Calculated properties

Ti3MoC3N (space group R3m)
functional: PBEsol
lowest zone-centre optic mode frequency (negative when imaginary): 140.6 cm-1

PtYLiSi (space group F-43m, no. 216)
functional: AM05
bulk modulus B0: 117 GPa

Ag₂Sr₂AsPO₈ (space group Amm2, no. 38), -1% uniaxial strain along [010]
functional: r2SCAN
unit-cell edge length a: 7.217 angstrom
lattice parameter b: 5.923 angstrom
length of lattice vector c: 9.543 angstrom
density ρ: 5.087 g/cm3
mean nearest-neighbour distance: 1.846 angstrom
minimum first-shell distance around Ag: 2.315 angstrom

SnHgAg₂S₂Se₂ (space group Fmm2, no. 42), +1.2% biaxial strain in the (001) plane
functional: PBEsol
cell volume per atom: 25.7 Å3/atom

alpha-SnS (space group Pnma), -1% uniaxial strain along [001]
functional: PET-OMat-S (machine-learned potential)
strain energy Es: 0.172 meV atom⁻¹
longitudinal stress in uniaxial tension (+) or compression (−): -0.160 GPa

CuCdOS (space group P4/nmm, no. 129)
functional: MACE-MPA-0 (machine-learned potential)
cell volume per atom: 17.0 Å3/atom

HgBaKAs (space group F-43m, no. 216)
functional: LDA
calculated direct band gap: 0.982 eV

AgYNa₂I₅Br (space group P1, no. 1)
functional: r2SCAN
cell volume per atom: 37.9 Å3/atom

La2Mn2O3Se2 (space group I4/mmm)
functional: WC
maximum atom-resolved spin moment: 3.969 μ_B
measured: ordered moment 4.223 μB (for Mn, 12 K, time-of-flight neutron powder diffraction)

Na2LiMoF6 (space group Fm-3m)
functional: MS0
cell volume per atom: 12.6 Å3/atom

ZnRbP (space group P4/nmm, no. 129)
functional: LDA (VWN)
calculated energy band gap: 0.00 eV

AcMgSiBr (space group R-3m, no. 166)
functional: HSE06+D3(BJ)
calculated energy band gap: 1.30 eV

Ti6GaSi (space group Pm-3)
functional: HSE06
lowest zone-centre optic mode frequency (negative when imaginary): 95.78 cm-1

CuF3 (space group P6322), -2% biaxial strain in the (10-10) plane
functional: PBEsol
lowest zone-centre optic mode frequency (negative when imaginary): 160.7 cm-1

In3BP4 (space group P-4m2)
functional: r2SCAN
polycrystalline transverse sound velocity: 2.938 km s⁻¹
elastic-constant Debye temperature TD: 349.7 K

Zn₂Cd₂Se₃Te (space group Pm, no. 6)
functional: HSE06
E_f: -0.75 eV/atom

GePbSi₂C₃Sn (space group Cm, no. 8)
functional: r2SCAN
N(E) within ~0.4 eV of EF: 0.077 states/eV per atom
largest normal-mode wavenumber at the simulation cell's Brillouin-zone center: 731.3 cm-1
ΔH_mix relative to GeSi₃C₃Sn (Cm) and GePb₃C₃Sn (Cm): 63.14 meV atom⁻¹

BaSrAlNbO6 (space group F-43m)
functional: r2SCAN
cell volume per atom: 12.3 Å3/atom

Cs2PdO2 (space group Cmc21)
functional: MACE-MPA-0 (machine-learned potential)
bulk modulus B0: 49 GPa

CoNi3Cu2 (space group P2/m)
functional: MACE-MPA-0 (machine-learned potential)
bulk modulus B0: 174 GPa

Ta2V5 (space group I4/mmm)
functional: r2SCAN
lowest zone-centre optic mode frequency (negative when imaginary): 42.02 cm-1

Pb₂F₂ClBr (space group P4mm, no. 99)
functional: r2SCAN
remark: without LO-TO splitting
ω_max(Γ): 284 cm-1

MoO2I2 (space group C2/c), at 2 GPa
functional: r²SCAN+rVV10
N(E) within ~0.2 eV of EF: 0.130 states/eV per atom

Ca₄OS₃ (space group Pmn2₁, no. 31), +2.4% shear strain between [100] and [010]
functional: r2SCAN
lowest zone-centre optic mode frequency (negative when imaginary): 44.17 cm-1